1. zinc telluride: GW (G0W0@LDA) calculated band gap Eg 1.95 eV; vs measured: band gap = 2.39 eV (2 K)
2. YLuO3 (space group P3m1): MS2 (remark: doubtful: it includes the strain energy of another functional's geometry) formation energy -3.57 eV/atom